compound & space group & case & observed & functional & remark & result \\
\hline
Nb4CoAs & P4/mcc & neutral Co vacancy, 24-atom cell & - & HSE06 hybrid DFT & - & N(E) within ~0.4 eV of E$_{F}$ 0.599 states/eV per atom \\
CdHg$_{2}$S$_{3}$ & No. 119 & (1 0 0) face, 6.2 Å film & - & GW (G₀W₀@r2SCAN) & - & theoretical smallest direct gap 2.575 eV \\
ordered Ba$_{0.5}$Sr$_{0.5}$LaTi$_{2}$O$_{6}$ & No. 139 & - & - & r2SCAN meta-GGA & - & theoretical band-gap energy 0.00 eV \\
HfZr4MoN6 & Pm & neutral Mo-on-Zr antisite (site 2 of 4), 24-atom cell, from the pure elements & - & DFT (PBEsol) & - & energy of formation 3.29 eV \\
AgIn$_{8}$ & No. 139 & (1 0 0) face, 19.6 Å film & - & GAM & doubtful: it includes the strain energy of another functional's geometry & E$_{surf}$ 0.45 J m⁻² \\
Sr$_{2}$Rh$_{3}$AgSb$_{4}$ & No. 115 & - & - & DFT (PBEsol) & - & N(E) within ~0.4 eV of E$_{F}$ 0.566 states/eV per atom \\
Pt$_{3}$Al$_{2}$ & No. 194 & (0001) face, 6.5 Å film & - & r2SCAN meta-GGA & - & theoretical band-gap energy 0.00 eV \\
Sr3IrN3 & P63/m & (0001) surface, 7.9 Å film & - & r2SCAN+D3(BJ) & - & work function φ 2.83 eV \\
Rb$_{2}$MgFeH$_{6}$ & No. 164 & - & - & DFT-LDA & - & electron effective mass m* 1.54 m_0 \\
ZnTe & No. 136 & - & ZnTe (F-43m): volume = 28.08 Å³/atom (diffraction) & r2SCAN meta-GGA & - & volume 30.1 Å³/atom \\
MgHfIr$_{2}$ & No. 123 & (1 1 0) face, 4.5 Å film & - & DFT-LDA & doubtful: it includes the strain energy of another functional's geometry & E$_{surf}$ 2.34 J m⁻² \\
CdLaPd & No. 189 & - & - & DFT (PBEsol) & - & ΔH$_{f}$ -0.67 eV/atom \\
Ag7Cu2 & R-3 & - & - & r2SCAN+rVV10 & - & ΔH$_{f}$ 0.08 eV/atom \\
K$_{3}$HfTa$_{2}$O$_{9}$ & No. 164 & neutral vacant K site (Va$_\text{K}$) (site 1 of 2), 45-atom cell & - & DFT (PBEsol) & - & N(E) within ~0.4 eV of E$_{F}$ 0.453 states/eV per atom \\
LiAl$_{4}$InS$_{4}$Se$_{4}$ & No. 111 & - & - & r2SCAN meta-GGA & - & theoretical band-gap energy 2.35 eV \\
La3HfBi5 & P63/mcm & Pb substituting for Bi (7-fold site), 10% Pb & - & TPSS & - & N(E) within ~0.4 eV of E$_{F}$ 0.404 states/eV per atom \\
ordered In$_{0.4}$Al$_{0.6}$P$_{0.4}$As$_{0.6}$ & No. 5 & (1 0 0) face, 18.2 Å film & - & vdW-DF & - & EA 3.24 eV \\
ordered CuIn$_{0.5}$Al$_{0.5}$O$_{2}$ & No. 10 & N-on-O substitution (N$_\text{O}$) (next to 1 Al, 1 Cu and 2 In), 1 in 16 & - & r2SCAN meta-GGA & - & a-axis lattice constant 5.429 Å; b 3.063 Å; lattice parameter c 5.970 Å; average distance from the impurity site to the 4 nearest atoms 1.974 Å; relative change in mean atomic volume 0.401 % \\
YPd$_{7}$ & No. 225 & La-on-Y substitution (La$_\text{Y}$), 1 in 4 & - & r2SCAN+SOC & - & N(E) within ~0.4 eV of E$_{F}$ 1.012 states/eV per atom \\
AuBi & - & (001) film, about 12 Å thick, with Ag for the outermost Au & - & DFT (PBEsol) & - & N(E) within ~0.2 eV of E$_{F}$ 0.457 states/eV per atom \\
Ba$_{2}$Sr$_{2}$Ca$_{3}$ & No. 2 & (1 0 0) face, 7.7 Å film & - & HSE06 hybrid DFT & - & theoretical band-gap energy 0.00 eV \\
Ga$_{7}$AlN$_{5}$As$_{3}$ & No. 1 & - & - & GAM & - & N(E) within ~0.4 eV of E$_{F}$ 0.082 states/eV per atom \\
Y$_{2}$IrRh$_{3}$Ge$_{4}$ & No. 21 & Bi-on-Ge substitution (Bi$_\text{Ge}$) (next to 1 Ge and 4 Rh), 1 in 12 & - & r2SCAN meta-GGA & - & N(E) within ~0.4 eV of E$_{F}$ 0.447 states/eV per atom \\
Fe$_{2}$Co$_{2}$Ni & No. 160 & (11$\bar{2}$0) face, 4.9 Å film & - & HSE06 hybrid DFT & - & theoretical band-gap energy 0.00 eV \\
MgZnS2 & Pmc21 & (010) surface, 13.5 Å film & - & mBEEF & doubtful: it includes the strain energy of another functional's geometry & E$_{surf}$ 0.60 J m⁻² \\
NaAlP$_{2}$S$_{6}$ & No. 43 & neutral vacant Al site (Va$_\text{Al}$), 40-atom cell, from the pure elements & - & DFT-LDA & doubtful: it includes the strain energy of another functional's geometry & energy of formation 5.71 eV \\
AuCu3-type ScGa$_{3}$ & - & Cd-on-Ga substitution (Cd$_\text{Ga}$), 1 in 24 & - & r2SCAN meta-GGA & - & a-axis lattice constant 4.088 Å; average distance from the impurity site to the 12 nearest atoms 2.926 Å; relative change in mean atomic volume 0.721 % \\
ordered ZnS$_{0.5}$Se$_{0.25}$Te$_{0.25}$ & No. 6 & Cl-on-S substitution (Cl$_\text{S}$) (site 1 of 2), under -2.4% of biaxial strain in the (001) plane ({10-10} on the underlying hexagonal axes), 1 in 8 & - & N12 & doubtful: it includes the strain energy of another functional's geometry & energy of substitution 1.32 eV \\
V$_{3}$O$_{7}$ & No. 59 & neutral Li at an interstitial site (Li$_\text{i}$), 40-atom cell & - & HSE06+D3(BJ) & - & theoretical widest DOS gap near the Fermi level E$_{F}$ 0.939 eV; theoretical occupied-unoccupied gap 0.486 eV; net spin magnetic moment per cell 5 μ_B; maximum local spin moment 0.755 μ_B \\
SrMnF$_{6}$ & No. 166 & (11$\bar{2}$0) face, 10.7 Å film & - & HISS & - & magnetization M 0.38 μB/atom \\
Ca$_{4}$RhAg$_{3}$ & No. 166 & (10$\bar{1}$0) face, 4.4 Å film & - & HSEsol & doubtful: it includes the strain energy of another functional's geometry & E$_{surf}$ 0.72 J m⁻² \\
TaWMo$_{2}$S$_{8}$ & No. 6 & - & - & r2SCAN+D3(BJ)-ATM & - & N(E) within ~0.4 eV of E$_{F}$ 0.228 states/eV per atom \\